{"formula": "ordered Ni3Te1.5Se0.5", "sg": "R3", "case": "on the lattice of Pd6Te3Se", "xc": "DFT (r2SCAN)", "remark": "without LO-TO splitting", "highest zone-center phonon [cm⁻¹]": 202}
{"formula": "CdBe3Se3Te", "sg": "R3m", "xc": "hybrid DFT (HSE06)", "remark": "without LO-TO splitting", "highest zone-center phonon [cm⁻¹]": 540}
{"formula": "LiZnSbO4", "sg": "I-4", "xc": "SevenNet-l3i5+D3(BJ) (machine-learned potential)", "remark": "without LO-TO splitting", "highest zone-center phonon [cm⁻¹]": 703}
{"formula": "Ti3Si", "sg": "I4/mmm", "case": "on the lattice of Ti3Ge", "xc": "PET-OMat-S (machine-learned potential)", "remark": "without LO-TO splitting", "highest zone-center phonon [cm⁻¹]": 295}
{"formula": "Ta4W5", "sg": "P-3m1", "xc": "DFT (r2SCAN)", "remark": "without LO-TO splitting", "highest zone-center phonon [cm⁻¹]": 200}
{"formula": "Fe3Cu", "sg": "P63/mmc", "xc": "SevenNet-l3i5 (machine-learned potential)", "remark": "without LO-TO splitting", "highest zone-center phonon [cm⁻¹]": 244}
{"formula": "HfCuP", "sg": "P-6m2", "xc": "hybrid DFT (HSE06)", "remark": "without LO-TO splitting", "highest zone-center phonon [cm⁻¹]": 404}
{"formula": "ordered Mg0.6Zn0.4Se", "sg": "C2/m", "xc": "DFT (r2SCAN)", "remark": "without LO-TO splitting", "highest zone-center phonon [cm⁻¹]": 269}
{"formula": "aluminum diboride", "sg": "P6/mmm", "case": "-1% uniaxial strain along [0001]", "xc": "DFT-LDA", "remark": "without LO-TO splitting", "highest zone-center phonon [cm⁻¹]": 1004, "experiment": "unstrained AlB2 (hexagonal AlB2-type, P6/mmm): highest zone-centre phonon = 980 cm⁻¹ (Raman scattering)"}
{"formula": "TiIn", "sg": "P4/mmm", "xc": "DFT (r2SCAN)", "remark": "without LO-TO splitting", "highest zone-center phonon [cm⁻¹]": 238}
{"formula": "aluminum antimonide", "sg": "P63/mmc", "case": "+2% biaxial strain in the (0001) plane", "xc": "MACE-MPA-0 (machine-learned potential)", "remark": "without LO-TO splitting", "highest zone-center phonon [cm⁻¹]": 223, "experiment": "unstrained AlSb (F-43m): highest zone-centre phonon = 319 cm⁻¹ (infrared reststrahlen reflectivity)"}
{"formula": "CsPbBr3", "sg": "R-3c", "case": "+1.5% biaxial strain in the (0001) plane", "xc": "DFT-LDA", "remark": "without LO-TO splitting", "highest zone-center phonon [cm⁻¹]": 165}
{"formula": "La4Y2O9", "sg": "P-3m1", "xc": "DFT (PBEsol)", "remark": "without LO-TO splitting", "highest zone-center phonon [cm⁻¹]": 557}
{"formula": "B4P3N", "sg": "Imm2", "case": "+1% biaxial strain in the (010) plane", "xc": "GFN1-xTB (tight binding)", "remark": "without LO-TO splitting", "highest zone-center phonon [cm⁻¹]": 1025}
{"formula": "CuGaTe2", "sg": "P-4m2", "xc": "DFT (r2SCAN)", "remark": "without LO-TO splitting", "highest zone-center phonon [cm⁻¹]": 224}
{"formula": "AlB3P2Sb2", "sg": "Cmm2", "xc": "DFT (PBEsol)", "remark": "without LO-TO splitting", "highest zone-center phonon [cm⁻¹]": 620}